Calculated properties

Formula; Space group; System; Theory; Remark; Result; experimental value
YScSe2; P-3m1; -; DFT-PBEsol; -; computed band gap 0.00 eV; -
AgAsO3; R-3; -; r2SCAN0; -; "computed widest gap near the Fermi level 3.193 eV; computed gap between filled and empty levels 3.193 eV"; -
Ba₂AuTe₂F₂; P4̄m2, no. 115; neutral missing Ba atom, 28-atom cell, from the pure elements; DFT-HSE06; doubtful: it includes the strain energy of another functional's geometry; formation energy 6.01 eV; -
MgHgZn₄S₆; P3m1, no. 156; neutral Mg on the Zn site (site 1 of 4), 36-atom cell, from the pure elements; DFT-HSE06; -; formation energy -1.21 eV; -
ScTi₂PtN(1 0 0) slab; I4/mcm, no. 140; 5.7 Å film; r2SCAN+SOC; -; density of states within about 0.2 eV of the Fermi level 0.736 states/eV per atom; -
MgHgTe₂(1 0 0) slab; Pmn2₁, no. 31; 9.2 Å film; SCAN+rVV10; -; computed smallest direct gap 1.572 eV; -
alpha-TeO₂(1 0 1) slab; -; 4.1 Å film; TM; doubtful: it includes the strain energy of another functional's geometry; surface energy 0.35 J/m²; -
Cu₂HgGeS₂Se₂; C2, no. 5; substitutional Cl impurity at the Se site, 1 in 8; vdW-DF2; doubtful: the moment doesn't fit the electron count, so bands are partly filled on this k-mesh; "net spin moment of the cell 0.563 μB; largest spin moment on one atom 0.088 μB"; -
MgYPdAu; -; (110) film, about 12 Å thick, with Ag for the outermost Au; vdW-DF3-opt2; -; computed band gap 0.00 eV; -
Hf₂TeS₃; P3̄m1, no. 164; -; r2SCAN+D3(BJ); -; formation energy -1.65 eV per atom; -
Nb₂CrFe₃; R3̄m, no. 166; substitutional Mo impurity at the Cr site, 1 in 4; DFT-HSE06; -; density of states within about 0.4 eV of the Fermi level 0.833 states/eV per atom; -
Pd₂Al(1 1 0) slab; I4/mmm, no. 139; 14.5 Å film; HISS; -; work function 4.67 eV; -
Zr₄Sn₂CN(112̄0) slab; P3̄m1, no. 164; 5.0 Å film; DFT-HSE06; -; computed band gap 0.00 eV; -
Mn4Ru8SbAs3; Pm-3m; -; PBEsol+DMFT; -; computed band gap 0.00 eV; -
HfTaSnS₆; P3m1, no. 156; neutral missing S atom (site 5 of 6), 36-atom cell; MS-B86bl; -; density of states within about 0.4 eV of the Fermi level 0.193 states/eV per atom; -
ScOBr; Pmmn, no. 59; 2D sheet, 2 layers; HSE06+D3(BJ); -; electron affinity 3.27 eV; -
La₆BiSe₅; C2/m, no. 12; substitutional S impurity at the Se site (site 1 of 3), 1 in 15; DFT (LDA); doubtful: it includes the strain energy of another functional's geometry; substitution energy -0.54 eV; -
LuPtSn(101̄0) slab; P6̄2m, no. 189; 12.8 Å film; DFT-PBEsol; -; surface energy 1.48 J/m²; -
Ga₄Al₃P₃As₄; R3m, no. 160; neutral P self-interstitial, 42-atom cell, from the pure elements; DFT (LDA); doubtful: it includes the strain energy of another functional's geometry; formation energy 2.55 eV; -
K4Ru2OCl10; I4/mmm; Te substituting for Cl (1-fold site), 1 in 20; BEEF-vdW; -; computed gap between filled and empty levels 0.123 eV; -
MoSiC2; P-4m2; Cr substituting for Mo, 25% Cr; DFT-PBEsol; -; "lattice constant a 3.116 Å; lattice constant c 4.713 Å; mean distance from the doped site to its 4 nearest neighbours 1.992 Å; change in volume per atom -1.578 %"; -
Ru₂CoNi₂Al₅(1 1 0) slab; P4mm, no. 99; 4.2 Å film; DFT (LDA); -; density of states within about 0.2 eV of the Fermi level 0.963 states/eV per atom; -
In₃Ga₂As₂Sb₃; R3m, no. 160; substitutional Ge impurity at the As site (next to 4 In), 1 in 8; DFT (LDA); -; computed gap between filled and empty levels 0.000 eV; -
SrSnO3; Cmcm; (110) surface, 12.2 Å film; r2SCAN+D3(BJ); -; ionization potential 5.08 eV; SrSnO3 (Pnma): ionisation energy 7.923 eV (film, 11 nm, in situ UPS)